Task: estimate the r2SCAN result for La5As4Bi (R-3m, No. 166).
Answer: volume 31 Å³/atom

Task: estimate the HSE06 result for MnPt4Co3Ni (Imm2, No. 44) (remark: doubtful: it includes the strain energy of another functional's geometry).
Answer: energy of mixing from MnPt4Ni4 and MnPt4Co4 in the I4/mmm structure 6.202 meV/atom

Q: What does r2SCAN give for Ba2MgBiO6 (Fm-3m, No. 225)?
A: The lattice constant a is 8.344 Å.

Task: estimate the MS2 result for InAl3N4 (R3m, No. 160).
Answer: computed widest gap near the Fermi level 1.406 eV and computed gap between filled and empty levels 1.406 eV

Task: estimate the optB88-vdW result for La3Rh9P2 (P-3m1).
Answer: density of states within about 0.4 eV of the Fermi level 0.628 states/eV per atom

Task: estimate the PBEsol result for the (010) surface of In2PAs (Cm) (8.5 Å film).
Answer: surface energy 0.6 J/m2

Q: What does r2SCAN give for Lu substituting for Ba in Ba2LaRuO6 (P-1) (1 in 6) (remark: not the ground state; doubtful: differences from other cells or methods may come from unequal k-meshes, smearings or other settings)?
A: The largest spin moment on one atom is 1.655 μB.

Task: estimate the PET-OMat-S+D3(BJ) (machine-learned potential) result for a freestanding sheet of bismuth sulfide bromide (P21/m, No. 11) (5 layers).
Answer: cleavage energy 0.2 J/m2

Task: estimate the PBEsol+SOC result for MnPtGe (P-6m2, No. 187).
Answer: net moment 1.2 μB/atom
In the lab, MnPtGe (P-62c) shows a saturation moment per atom of 1.1 μB (powder, 1.8 K, SQUID magnetometry).

Task: estimate the r2SCAN+rVV10 result for a freestanding sheet of CaMnCl6 (C2, No. 5) (2 layers).
Answer: ionization energy 8.1 eV

Task: estimate the r2SCAN result for a (11-20) surface slab of LiZrSe2 (about 11 Å thick, with S for the outermost Se).
Answer: computed band gap 0.0 eV

Task: estimate the PET-OMat-S (machine-learned potential) result for a neutral Ni-on-Co antisite (site 3 of 5) in Fe5Co5PtNi (Imm2) (24-atom cell, from the pure elements).
Answer: defect formation energy 0.3 eV